Task: estimate the PET-OMat-S (machine-learned potential) result for MgSiAs2 (space group Pna21).
Answer: energy of formation -0.30 eV per atom

As measured, unstrained ZnGeN2 (Pna21) has a highest zone-centre phonon of 785.9 cm⁻¹ (single crystal, polarized micro-Raman).
Task: estimate the PET-OMAD-S (machine-learned potential) result for zinc germanium nitride (space group R-3m) (+0.5% biaxial strain parallel to (10-10)) (remark: without LO-TO splitting).
Answer: top optical phonon 611 cm⁻¹

Task: estimate the r²SCAN result for In3ScAl2N6 (space group P31m).
Answer: elastic constant C13 103.3 GPa, elastic constant C33 279.9 GPa, elastic constant C44 63.83 GPa, Poisson's ratio (Hill average) 0.313, longitudinal speed of sound in a polycrystal 6.866 km/s and transverse speed of sound in a polycrystal 3.584 km/s

As measured, BP (zincblende, F-43m) has a bulk modulus of 170 GPa.
Task: estimate the PBE result for wurtzite BP (space group P63mc).
Answer: bulk modulus 162 GPa

Task: estimate the PBE result for Cu₄HfSnO₈ (space group P2/m).
Answer: volume 11.8 Å³ per atom

Q: What does MACE-MPA-0 (machine-learned potential) give for CoNi₃Si₄ (space group R3) (-2% biaxial strain parallel to (0001))?
A: The volume is 10.8 Å³ per atom.

Q: What does rSCAN give for tricalcium tungstate (space group R-3)?
A: The mean electron mass is 1.68 electron masses.

Q: What does PBE+rVV10L give for IrOTe (space group P3m1)?
A: The energy of formation is -0.02 eV per atom.

Task: estimate the PBE result for a sheet of Bi₄S₃Se₃.
Answer: lattice constant a 4.116 Å, lattice constant b 7.134 Å, mean distance to the nearest neighbour 2.832 Å and height between the outermost atoms 6.967 Å

Q: What does r2SCAN+rVV10 give for Pb₃S₂Te (space group I4/mmm) (-1% strain applied along the [001] axis)?
A: The volume is 28.8 Å³ per atom.

Q: What does PET-OMat-S (machine-learned potential) give for GeSb₂Se₂Te₂ (space group Imm2) (remark: without LO-TO splitting)?
A: The top optical phonon is 196 cm⁻¹.

Task: estimate the r²SCAN result for NiAl₅ (space group Immm) (under an applied pressure of 1.5 GPa).
Answer: density of states within about 0.4 eV of the Fermi level 0.378 states/eV per atom

Q: What does optB88-vdW give for PbSiP2 (space group P3m1)?
A: The volume is 27.0 Å³ per atom.

As measured, SrTiO3 (phase not stated) has an electron mass of 5.1 m_e (7.5e+19 carriers per cm³, 4.2 K, density-of-states, all ellipsoids, n-type hydrogen-reduced, magnetic susceptibility).
Q: What does r²SCAN give for SrTiO3 (space group P63/mmc) (-1% uniaxial strain along [1-100])?
A: The mean electron mass is 0.70 electron masses.

Q: What does r²SCAN give for AlBNP (space group P3m1) (-1% biaxial strain parallel to (0001))?
A: The hole mass (harmonic mean over directions) is 0.375 m_e, the energy relative to the unstrained cell is 3.463 meV/atom and the mean in-plane stress, positive in tension is -4.810 GPa.

Q: What does PBE give for HfSnTe₄ (space group I-4) (-2.4% biaxial strain parallel to (001))?
A: The strain normal to the (001) plane is 2.261 %.

Task: estimate the PBE+D3(BJ) result for SbNbCl₈ (space group C2/m) (under an applied pressure of 2 GPa).
Answer: longest distance from Nb to its first shell of neighbours 2.515 Å and change in volume -9.262 %

Task: estimate the PET-MAD-S 1.6 (machine-learned potential) result for m-zirconia (+1.5% biaxial strain parallel to (001)).
Answer: energy relative to the unstrained cell 6.285 meV/atom and mean in-plane stress, positive in tension 5.589 GPa

Q: What does PBEsol give for In₃GaPAs₃ (space group Pmm2) (remark: without LO-TO splitting)?
A: The top optical phonon is 311 cm⁻¹.

Q: What does rVV10 give for NbSi4C3Ge2 (space group P3m1)?
A: The calculated band gap is 0.00 eV.

Q: What does PBE give for CaSrSn₂O₆ (space group P4/mmm) (remark: without LO-TO splitting)?
A: The top optical phonon is 756 cm⁻¹.

Task: estimate the EAM (force field) result for Fe₃PdPtNi (space group P3m1).
Answer: shear modulus (Hill average) 63.09 GPa, Young's modulus (Hill average) 171.4 GPa, elastic constant C11 318.2 GPa, elastic constant C12 155.9 GPa, elastic constant C13 134.0 GPa and elastic constant C33 327.9 GPa

Q: What does PBEsol give for OsTcO6 (space group P4/mmm) (at 16 GPa)?
A: The density of states within about 0.2 eV of the Fermi level is 0.270 states/eV per atom.

Q: What does GFN1-xTB (tight binding) give for B5NP4 (space group Cm)?
A: The calculated band gap is 1.82 eV.

Task: estimate the EAM (force field) result for Fe₆CoPt (space group P4/mmm) (-0.5% biaxial strain parallel to (001)).
Answer: energy relative to the unstrained cell 0.386 meV/atom and mean in-plane stress, positive in tension -1.078 GPa

Task: estimate the PBEsol result for HfGe₂Si₃N₈ (space group Cm) (+1.6% strain applied along the [001] axis).
Answer: longest distance from Hf to its first shell of neighbours 2.128 Å and mean transverse strain -0.302 %

Q: What does PBEsol give for PtCoAl4 (space group P4/mmm)?
A: The volume is 16.0 Å³ per atom.

Q: What does revTPSS give for HfMoN₂ (space group P-3m1) (remark: doubtful: it includes the strain energy of another functional's geometry)?
A: The energy of formation is -0.92 eV per atom.

In experiments on In6Se7 (P21), the volume is 25.55 Å³/atom (diffraction).
Q: What does PBEsol give for In₆Se₇ (space group P2₁/m)?
A: The volume is 25.3 Å³ per atom.

Q: What does PET-OMat-S (machine-learned potential) give for YHg (space group Pm-3m) (+1% biaxial strain parallel to (001))?
A: The energy relative to the unstrained cell is 1.355 meV/atom and the mean in-plane stress, positive in tension is 0.834 GPa.

Task: estimate the rSCAN result for BaSn (space group Cmcm).
Answer: density of states within about 0.2 eV of the Fermi level 0.323 states/eV per atom and mean Fermi velocity 3.456 10⁵ m/s

In the lab, Mg3P2 (Ia-3) shows a formation enthalpy of -464.6 kJ/mol (298 K, relative to white phosphorus).
Task: estimate the r²SCAN result for magnesium phosphide (space group P-3m1).
Answer: energy of formation -0.78 eV per atom